1. SrPdCuAsSb (P4/nmm): DFT (PBEsol) calculated electronic band gap 0.0 eV
2. SrCaLu4O8 (Amm2): mBJ calculated electronic band gap 4.7 eV
3. LaYScAlO6 (R3): hybrid DFT (HSE06) calculated electronic band gap 6.0 eV
4. Ni3Sb (P63/mmc), at 20 GPa: DFT (PBEsol) calculated electronic band gap 0.0 eV
5. SrZn5 (F-43m), keeping the SrAg5 lattice: HISS calculated electronic band gap 0.0 eV
6. Ba2In (P-62m): HSE12 calculated electronic band gap 0.0 eV
7. MnSi (P2_13), keeping the WSi lattice: DFT (r2SCAN) calculated electronic band gap 0.0 eV
8. Pb2Cd3SeTe4 (Cm): evGW0@r2SCAN calculated electronic band gap 1.7 eV
9. Fe3Ir (P63/mmc): vdW-DF-cx calculated electronic band gap 0.0 eV
10. GaAl2N3 (Amm2): DFT (PBEsol) calculated electronic band gap 2.3 eV [experimental value: GaAl2N3 (alloy, P63mc): band gap 4.87 eV (film, optical transmittance and reflectance)]
11. VS2 (P42/mnm), +2.25% shear strain between [001] and [110]: DFT (LDA) calculated electronic band gap 0.0 eV
12. MgBeMn2Te4 (Cm), under uniaxial strain of +4.5% in the [010] direction: r2SCAN50 calculated electronic band gap 4.8 eV
13. Zr2InN (P63/mmc), -0.5% uniaxial strain along [0001]: r2SCAN+SOC calculated electronic band gap 0.0 eV
14. CuAgPO3 (Pc): HSE12s+SOC calculated electronic band gap 2.2 eV
15. YCuHf2N4 (Cmcm): GAM calculated electronic band gap 0.2 eV
16. Rb2SCl4Br2 (I4/mmm): DFT (PBEsol) calculated electronic band gap 1.7 eV
17. HfTiSSe2Te (Pm), +6.75% shear strain between [001] and [010]: MS2 calculated electronic band gap 0.0 eV
18. Sr2TeSeV4O16 (C2/m), under 6 GPa: hybrid DFT (HSE06) calculated electronic band gap 2.1 eV
19. Pb3HgS3Se (R3m): hybrid DFT (HSE06) (remark: doubtful: the k-points may have missed a band edge, or a crossing of bands) calculated electronic band gap 1.0 eV
20. C24H16S2 (P21/c), at 0.5 GPa: DD-r2SCANH calculated electronic band gap 3.2 eV
21. Sr4Zr3O10 (I4/mmm), +2% uniaxial strain along [110]: revTPSS calculated electronic band gap 3.3 eV
22. NbSn2S6 (C2/m), under uniaxial strain of +3% in the [001] direction: N12-SX calculated electronic band gap 0.0 eV
23. VSSe (Cm), NM calculation: rev-vdW-DF2 calculated electronic band gap 0.0 eV
24. Cs4Pb4I3Cl9 (Pm), +1% biaxial strain in the (100) plane: M05-2X calculated electronic band gap 5.9 eV